According to PET-OMat-S (machine-learned potential), Na6CS (#187) has a cell volume per atom of 21.9 Å³/atom.
According to PET-OMat-S (machine-learned potential), Co2NBr (P3m1) has a formation enthalpy of 0.16 eV per atom.
At the PBEsol+D3(BJ) level, ordered GaTe0.25Se0.75 (#156) (at 3 GPa) shows a directional harmonic mean hole mass ⟨1/m_h*⟩⁻¹ of 0.133 m₀.
At the PBEsol level, RbMg2AsSe (I-4m2) (-1.5% biaxial strain in the (001) plane, other dimensions held) shows an E_strained − E_unstrained of 3.671 meV/atom and an average in-plane stress (tensile positive) of -1.250 GPa.
According to SevenNet-0 (machine-learned potential), In3Ga2P2As3 (#160) (+0.5% (0001) biaxial strain) has an E_strained − E_unstrained of 0.384 meV/atom and an average in-plane stress (tensile positive) of 0.472 GPa.
At the PBE level, chalcopyrite ZnSnAs2 (I-42d) (at 1.5 GPa) shows a calculated band-gap energy of 0.00 eV. In experiments on ZnSnAs2 (I-42d) at ambient pressure, the band gap is 0.59 eV (single crystal).
According to PET-MAD-S 1.6+D3(BJ) (machine-learned potential), ordered Ge0.2Si0.8C (#156) (+0.5% (0001) biaxial strain) has a cell volume per atom of 10.6 Å³/atom.
According to rVV10, Cr3AgN (chromium silver nitride) (#115) (remark: doubtful: it includes the strain energy of another functional's geometry) has a formation enthalpy of 0.04 eV per atom.
According to LDA, intermetallic Au7Zn (#10) (+0.75% [010] uniaxial strain) has a mean density of states in a window of roughly ±0.2 eV centred on E_F of 0.277 states/eV per atom.
At the PBE level, Si4GeC3 (#215) (biaxially strained by -3% in the (001) plane, cell otherwise fixed) shows an average nearest-neighbour interatomic distance of 1.963 Å, a shortest C nearest-neighbour distance of 1.930 Å and a maximum first-shell bond length around carbon of 1.939 Å.
At the HSE06@PBE level, SnZn6SeTe6 (#8) shows a calculated band-gap energy of 0.64 eV.
According to HSE06@PBE, CsCdI2Br (Pmmm) has a calculated band-gap energy of 2.22 eV.
According to MACE-MPA-0 (machine-learned potential), Heusler LiAg2Sn (Fm-3m) has a cell volume per atom of 18.4 Å³/atom. In the lab, it shows a volume of 17.90 Å³/atom (293 K, diffraction).
At the PBEsol level, YScGaN3 (Cm) shows a density of 5.738 g/cm3, an average nearest-neighbour interatomic distance of 2.149 Å, an a-axis length of 14.18 Å, a unit cell dimension b of 3.225 Å, a cell parameter along the c axis of 6.407 Å and a lattice parameter β (conventional cell) of 104.0 degrees.
According to MACE-MPA-0 (machine-learned potential), ZrVMoSi6 (P2) has a cell volume per atom of 14.2 Å³/atom.
According to r²SCAN, PtIrSi (platinum iridium silicide) (#216) has a mean density of states in a window of roughly ±0.2 eV centred on E_F of 0.564 states/eV per atom and an avg. Fermi velocity v_F of 4.053 10⁵ m/s.